Crystal  Space group  Case  Functional  Remark  Result  experiment
Ca2Sc3GaTe8  Pm, monoclinic  -  r2SCAN meta-GGA  -  ΔEf -1.22 eV/atom  -
KRbLaYTe3S  Pm, monoclinic  -  r2SCAN meta-GGA  -  ε(0) 11.8  -
bismuth tetratitanate  C2/m, monoclinic  -0.5% uniaxial strain along [010]  PET-OMAD-S (machine-learned potential)  -  atomic volume 12.1 Å3/atom  unstrained Bi2Ti4O11 (C2/m): volume = 12.24 Å³/atom (diffraction)
K2NiF4-type Sr2MnO4  -  +2.4% biaxial strain in the (100) plane  DFT (PBEsol)  not the ground state; without LO-TO splitting  highest Γ-point phonon frequency 530 cm-1  -
SrSn2Br5Cl  Cm, monoclinic  -  DFT (PBEsol)  -  ΘD (elastic) 136.6 K  -
Ca4SnP  P4/mmm, tetragonal  -  HSE06 hybrid DFT  -  calculated band gap 0.00 eV  -
GaAl2NP2  P3m1, trigonal  -0.5% biaxial strain in the (0001) plane  HSE06 hybrid DFT  -  E_strained − E_unstrained 0.827 meV/atom; average in-plane stress (tensile positive) -1.395 GPa  -
rhombohedral barium titanate  -  -1.6% biaxial strain in the (11-20) plane  rigid-ion Morse (force field)  doubtful  E_strained − E_unstrained 7.395 meV/atom; average in-plane stress (tensile positive) -5.892 GPa  -
RuNO2F6  Cmmm  at 6 GPa  PBEsol+SOC  -  maximum absolute site-resolved orbital moment m_orb 0.039 Bohr magnetons  -
Ni3In2Ag  P6/mmm  -  AM05  -  ΔEf 0.04 eV/atom  -
Hg2Cd3S4Se  R3m, rhombohedral  +3% biaxial strain in the (0001) plane  PET-OMat-S (machine-learned potential)  -  E_strained − E_unstrained 12.98 meV/atom; average in-plane stress (tensile positive) 2.464 GPa  -
Hf2ZrVN4  P-6m2  -  DFT (PBEsol)  -  density of states within about 0.2 eV of the Fermi energy 0.539 states/eV per atom; polycrystalline shear modulus in the Voigt-Reuss-Hill approximation 139.7 GPa; aggregate Young's modulus Y (VRH) 358.9 GPa; elastic stiffness constant C11 492.8 GPa; elastic stiffness constant C12 153.8 GPa; elastic stiffness constant C13 167.3 GPa  -
Pd4Ge  Cmmm, orthorhombic  -  r2SCAN meta-GGA  -  density of states within about 0.2 eV of the Fermi energy 0.390 states/eV per atom  -
hexagonal cadmium selenide  -  +1% biaxial strain in the (10-10) plane  Stillinger-Weber (force field)  -  atomic volume 28.1 Å3/atom  unstrained CdSe (P63mc): volume = 28.05 Å³/atom (diffraction)
Mg2ZnO3  P-6m2, hexagonal  -  DFT (PBEsol)  -  calculated band gap 1.82 eV  -
TiAgGa  P4/nmm, tetragonal  -  PET-MAD-S 1.6 (machine-learned potential)  -  lowest zone-centre optic mode frequency (negative when imaginary) 64.31 cm-1  -